First-principles data

Sc2O (No. 186); DFT (PBEsol); lowest optical-branch frequency at the BZ center (negative for an imaginary mode): 38.67 1/cm
CaAl2Ge2 (P-3m1); HSE06 hybrid DFT; mean atomic volume: 21.7 Å³/atom; vs experiment: volume 21.68 Å³/atom (293 K, diffraction)
alpha-WC, +3% equibiaxial strain in (11-20), other strain components zero; HSE06 hybrid DFT; lowest optical-branch frequency at the BZ center (negative for an imaginary mode): 483.7 1/cm
Cs2AgGaF6 (No. 225); r2SCAN meta-GGA; mean electronic dielectric constant ε∞: 2.516; directionally averaged long-wavelength refractive index: 1.586; extraordinary minus ordinary refractive index: 0.000
CaZn2As2 (No. 164), biaxially strained by -2% in the (0001) plane; DFT (PBEsol); directionally averaged hole effective mass (harmonic mean): 0.150 m_0; elastic strain energy: 8.691 meV/atom; avg. in-plane stress (+ = tension): -3.410 GPa
Ba2SrLa3Ca6 (No. 107), +3% equibiaxial strain in (110), other strain components zero; CHGNet 0.3.0 (machine-learned potential); lowest optical-branch frequency at the BZ center (negative for an imaginary mode): 31.06 1/cm
RbBrCl2 (No. 166); DFT (PBEsol); crystal density: 3.323 g/cc; mean NN distance: 2.645 angstrom; lattice parameter a: 5.941 angstrom; unit-cell parameter c: 11.59 angstrom; ⟨dNN⟩ (Rb site, 8-fold coordination): 3.446 angstrom
ZrTaAlC (No. 187); SCAN+rVV10 (remark: doubtful: it includes the strain energy of another functional's geometry); formation energy from the elements: -0.67 eV/atom